Benchmark for kagome-staircase Ni3V2O8

### Highest zone-center phonon (calculated without LO-TO splitting)
| source | value | notes |
|---|---|---|
| PBEsol+U | 885 cm⁻¹ | calculated |
| r²SCAN+U | 891 cm⁻¹ | calculated |
| expt. | 885 cm⁻¹ | orthorhombic Kagome-staircase, powder, 300 K, FTIR transmission |

### Bulk modulus
| source | value | notes |
|---|---|---|
| PBE+U | 122 GPa | calculated |
| r²SCANh | 148 GPa | calculated |
| AM05 | 144 GPa | calculated |
| LAK | 140 GPa | calculated |
| PBE | 131 GPa | calculated |
| optB88-vdW | 136 GPa | calculated |
| B3LYP | 133 GPa | calculated |
| r²SCAN | 146 GPa | calculated |
| r²SCAN+D3 | 152 GPa | calculated |
| HSE06 | 141 GPa | calculated |
| PBE0 | 142 GPa | calculated |
| PBEsol | 148 GPa | calculated |
| vdW-DF3-opt2 | 140 GPa | calculated |
| LDA | 166 GPa | calculated |
| expt. | 139 GPa | orthorhombic, kagome staircase, 298 K, third-order Birch-Murnaghan fit, hydrostatic data to 7.6 GPa, high-pressure powder XRD |
| expt. | 143 GPa | powder, high-pressure X-ray diffraction to 7.6 GPa |

### Volume
| source | value | notes |
|---|---|---|
| r²SCAN+rVV10 | 10.42 Å³/atom | calculated |
| r²SCAN | 10.53 Å³/atom | calculated |
| r²SCANh | 10.53 Å³/atom | calculated |
| MS2 | 10.52 Å³/atom | calculated |
| PBEsol | 10.27 Å³/atom | calculated |
| HSE06 | 10.68 Å³/atom | calculated |
| PBEsol, at 300 K with vibrations, on the crystal relaxed again in that | 10.38 Å³/atom | calculated |
| vdW-DF3-opt2 | 10.48 Å³/atom | calculated |
| PBE0 | 10.67 Å³/atom | calculated |
| PBE | 10.79 Å³/atom | calculated |
| r²SCAN+U | 10.69 Å³/atom | calculated |
| r²SCAN+U+rVV10 | 10.57 Å³/atom | calculated |
| LDA | 9.86 Å³/atom | calculated |
| vdW-DF2 | 11.47 Å³/atom | calculated |
| expt. | 10.70 Å³/atom | diffraction |
| expt. | 10.74 Å³/atom | diffraction |
| expt. | 10.65 Å³/atom | diffraction |
| expt. | 10.70 Å³/atom | 299 K, diffraction |

### Density
| source | value | notes |
|---|---|---|
| r²SCAN+U+rVV10 | 4.9 g/cm³ | calculated |
| HSE06 | 4.85 g/cm³ | calculated |
| r²SCAN | 4.93 g/cm³ | calculated |
| r²SCAN+rVV10 | 4.98 g/cm³ | calculated |
| r²SCAN+U | 4.85 g/cm³ | calculated |
| expt. | 4.86 g/cm³ | powder, X-ray density, X-ray and neutron diffraction |

### Thermal expansion at 300 K
| source | value | notes |
|---|---|---|
| r²SCAN+U | 7.1 10⁻⁶/K | calculated |
| expt. | 8 10⁻⁶/K | 295 K |

### Band gap
| source | value | notes |
|---|---|---|
| N12 | 0.47 eV | calculated |
| HSEsol | 3.87 eV | calculated |
| RPBE | 1.10 eV | calculated |
| LDA | 0.50 eV | calculated |
| r²SCAN+D3 | 2.01 eV | calculated |
| PBEsol | 0.43 eV | calculated |
| r²SCAN+U | 2.83 eV | calculated |
| PBE | 0.99 eV | calculated |
| PBE0 | 4.82 eV | calculated |
| BLYP | 1.00 eV | calculated |
| HSE06 | 3.90 eV | calculated |
| r²SCAN | 2.03 eV | calculated |
| vdW-DF-cx | 0.81 eV | calculated |
| r²SCANh | 3.42 eV | calculated |
| expt. | 2.35 eV | Kagome staircase, commensurate antiferromagnetic state, single crystal, 1.6 K, optical absorption |
| expt. | 2.29 eV | Kagome staircase, single crystal, 300 K, optical absorption |

### Curie-Weiss temperature
| source | value | notes |
|---|---|---|
| r²SCAN+U | 2.7 K | calculated |
| expt. | -30 K | kagomé staircase |